Q: What does vdW-DF give for the (101) surface of CsRh2As2 (I4/mmm) (7.7 Å film)?
A: The WF is 3.60 eV.

Q: What does r2SCAN give for Ge2 Mg2 Se3 Te3 (Cm)?
A: The a is 17.15 Å, the unit-cell parameter b is 4.087 Å, the lattice constant c is 7.926 Å, the calculated density is 4.883 g/cc, the avg. NN distance r_NN is 2.631 Å and the lattice parameter β (conventional cell) is 94.90 degrees.

Task: estimate the r2SCAN result for Al4 In1 P1 Sb4 (I-4).
Answer: effective mass of electrons 0.31 m0

Task: estimate the OFR2 result for a neutral Br interstitial (Br_i) in Br2 Cs2 I4 Nb1 (I4/mmm) (supercell of 36 atoms).
Answer: D(E) averaged from about 0.4 eV below to about 0.4 eV above E_F 0.726 states/eV per atom

Task: estimate the LDA result for a neutral Sn vacancy (VSn) in dolomite-type MnB2SnO6 (supercell of 40 atoms).
Answer: M_tot per cell 16 μ_B and highest spin moment of any atom 4.135 μ_B

Task: estimate the HSE06 result for a substitutional Tl impurity at the Ga site (TlGa) in intermetallic Ba5Ga2Al3Sn (P-6m2) (site fraction 1/6).
Answer: D(E) averaged from about 0.4 eV below to about 0.4 eV above E_F 0.348 states/eV per atom

Q: What does rMS-RPBEl give for intermetallic Ir5Co (P-62m) (remark: not the ground state)?
A: The magnetic moment per atom is 0.37 Bohr magnetons per atom.

Q: What does r2SCAN give for the (100) surface of sodium copper fluoride (NaCuF3) (Pnma) (8.3 Å thick layer)?
A: The ionization potential is 6.73 eV.

Task: estimate the LDA result for intermetallic MnFe2Ga(010) (Immm) (6.0 Å thick layer).
Answer: D(E) averaged from about 0.2 eV below to about 0.2 eV above E_F 1.347 states/eV per atom, degree of spin polarisation around E_F -11.75 % and highest spin moment of any atom 3.017 μ_B

Q: What does r2SCAN+SOC give for a neutral Al vacancy (VAl) (site 1 of 4) in intermetallic Ti2TaRuAl4 (Pmm2) (32-atom supercell, elemental reference states) (remark: doubtful: it includes the strain energy of another functional's geometry)?
A: The formation energy is 2.69 eV.

Experiment gives VCoSi (Pnma) a volume of 12.23 Å³/atom (293 K, diffraction).
Task: estimate the SevenNet-0 (machine-learned potential) result for vanadium cobalt silicide (VCoSi) (R-3m).
Answer: atomic volume 13.7 A^3/atom

Task: estimate the HSE06 result for a neutral Te vacancy (VTe) (site 1 of 2) in P1 Sn1 Te2 Y4 (P2/m) (supercell of 32 atoms).
Answer: D(E) averaged from about 0.4 eV below to about 0.4 eV above E_F 0.329 states/eV per atom

Task: estimate the MS1 result for As3 F4 P1 Sr4 (Cm) (remark: doubtful: it includes the strain energy of another functional's geometry).
Answer: E_form -2.36 eV atom⁻¹

Q: What does r2SCAN+D3(BJ)-ATM give for a two-dimensional crystal of alpha-Nb3Br8 (1L nanosheet)?
A: The energy of cleavage is 0.23 J/m^2.

Q: What does HSE06 give for ordered Cd0.5Zn0.5Te (Cm)?
A: The calculated energy band gap is 1.76 eV.

Task: estimate the HSE06 result for a (100)-oriented slab of barium silver copper antimonide (BaAgCuSb2) (film thickness ~7 Å, plane indexed on the ordered lattice, Co replacing the outermost Cu atoms).
Answer: magnetic moment per atom 0.23 Bohr magnetons per atom

Q: What does HISS give for neutral Co on the Hf site (CoHf) in hafnium zirconium cobalt silicide (HfZrCoSi2) (C2/m) (supercell of 30 atoms)?
A: The degree of spin polarisation around E_F is 2.98 %, the M_tot per cell is 8.875 μ_B and the highest spin moment of any atom is 1.931 μ_B.

Task: estimate the HSE06 result for a neutral Ca interstitial (Ca_i) in intermetallic Ca3Mg4 (P6_3/m) (magnesium-rich, 28 atoms/cell) (remark: doubtful: it includes the strain energy of another functional's geometry).
Answer: formation energy 1.18 eV

Task: estimate the WC result for Mo substituting for V in Ta2NbVN4 (P-6m2) (1 in 4) (remark: doubtful: it includes the strain energy of another functional's geometry).
Answer: substitution energy E_sub 1.26 eV

Task: estimate the HSE06 result for a substitutional Zr impurity at the Hf site (ZrHf) (site 3 of 3) in ordered Hf0.75Ti0.25O2 (Pm) (site fraction 1/12) (remark: doubtful: two programs disagree under PBEsol).
Answer: substitution energy E_sub 0.05 eV

Q: What does PET-OMat-S (machine-learned potential) give for a substitutional Pb impurity at the Li site (PbLi) in lithium scandium titanium oxide (LiScTi2O6) (Pmc2_1) (site fraction 1/4)?
A: The substitution energy E_sub is 3.54 eV.

Task: estimate the HSE06 result for neutral Pd on the Cu site (PdCu) in intermetallic ScPdCuSn (F-43m) (supercell of 32 atoms).
Answer: D(E) averaged from about 0.4 eV below to about 0.4 eV above E_F 0.272 states/eV per atom

Task: estimate the HSE06 result for Cu3Sn (P63/mmc).
Answer: D(E) averaged from about 0.2 eV below to about 0.2 eV above E_F 0.207 states/eV per atom

Q: What does HSE06 give for a neutral O vacancy (VO) (next to 1 Ag, 1 Pt and 2 Sc) in scandium silver platinum oxide (ScAgPtO4) (Imma) (28-atom supercell, elemental reference states) (remark: doubtful: it includes the strain energy of another functional's geometry)?
A: The formation energy is 2.54 eV.

Q: What does HSE12 give for a sheet of NaAlP2Se6 (C2) (1 layer)?
A: The ionization potential is 7.00 eV.

As measured, bulk Sr3V2O8 (R-3m) has a band gap of 3.75 eV (powder, UV-vis diffuse reflectance).
Q: What does HSE06 give for the (100) surface of strontium vanadium oxide (Sr3V2O8) (C2) (4.4 Å thick layer)?
A: The calculated energy band gap is 4.96 eV.

Task: estimate the HSE06 result for C1 F1 Fr1 O3 Pb1(11-20) (P-6m2) (13.5 Å thick layer) (remark: doubtful: the cells may differ in a second way, such as a distortion that only some of them made, so their differences needn't come from the stated change).
Answer: calculated energy band gap 4.65 eV

Q: What does PBEsol give for Sc6Zn7 (R-3m)?
A: The D(E) averaged from about 0.4 eV below to about 0.4 eV above E_F is 1.076 states/eV per atom.

Q: What does OFR2 give for ordered Ge0.375Sn0.625 (Fmm2) (remark: doubtful: it includes the strain energy of another functional's geometry)?
A: The E_form is 0.05 eV atom⁻¹.

Task: estimate the N12 result for a substitutional Co impurity at the Mg site (CoMg) in antifluorite Mg2C (site fraction 1/32) (remark: doubtful: the moment doesn't fit the electron count, so bands are partly filled on this k-mesh).
Answer: calculated HOMO-LUMO gap 0.000 eV

Task: estimate the HSE06 result for Cd3 Cl2 O2(010) (P2_1/c) (10.1 Å thick layer).
Answer: calculated smallest direct gap 2.853 eV

Task: estimate the r2SCAN+D3(BJ) result for a substitutional Sb impurity at the Te site (SbTe) (4-fold site) in Br2 Ta1 Te2 (C2/m) (site fraction 1/16).
Answer: a 6.765 Å, unit-cell parameter b 12.38 Å, lattice constant c 7.458 Å, average nearest-neighbor distance at the 4-coordinate dopant site 2.857 Å and relative change in mean atomic volume 0.042 %